Task: estimate the r²SCAN + SOC result for RbSrVBr$_6$ (P$\bar{3}$1c).
Answer: orbital moments (spins along c, V) 0.007 μB and orbital moments (spins along [1 −1 0], V) -0.033 μB

Task: estimate the r²SCAN+rVV10 result for Ba$_2$PdNpS$_6$ (C2/m).
Answer: formation energy -1.6 eV per atom

Q: What does r²SCAN+rVV10 give for CsPaP$_2$ (R$\bar{3}$m)?
A: The electron density of states mass is 16 m_e, the effective density of conduction states at 300 K is 1.6e+21 per cm³, the distance to the next conduction band is 0.08 eV, the hole mass is 1.3 m_e, the hole density of states mass is 9.0 m_e and the effective density of valence states at 300 K is 6.8e+20 per cm³.

Q: What does r²SCAN+rVV10 give for PaSn$_2$Se$_4$ (Pbam)?
A: The calculated band gap is 0.6 eV.

Task: estimate the r2SCAN meta-GGA result for Mo$_5$Sb$_4$ (I4/m).
Answer: unscreened plasma energy of free electrons 2.73 eV, least unscreened plasma energy over polarisations 2.22 eV, lowest plasmon 20.19 eV, sunlight absorbed by an opaque piece 48 %, daylight through a 10 nm film 22 % and width of hyperbolic range 0.00 eV

Task: estimate the r²SCAN+U result for HgCr$_2$O$_4$ (Fd$\bar{3}$m).
Answer: volume 12 Å³ per atom
As measured, it has a volume of 11.53 Å³/atom (293 K, diffraction).

Task: estimate the r²SCAN+rVV10 result for CsHIBr (Pm).
Answer: hole mass (along [101]) 0.30 m_e, hole mass (along b) 12 m_e and hole mass (at 5° from [10−1]) 32 m_e

Task: estimate the r²SCAN+rVV10 result for Na$_3$Sn$_2$Cl$_7$ (Cmc2$_1$).
Answer: mean Bader basin volume (Na) 10.0 Å³, mean Bader basin volume (Sn) 23.3 Å³ and mean Bader basin volume (Cl) 33.1 Å³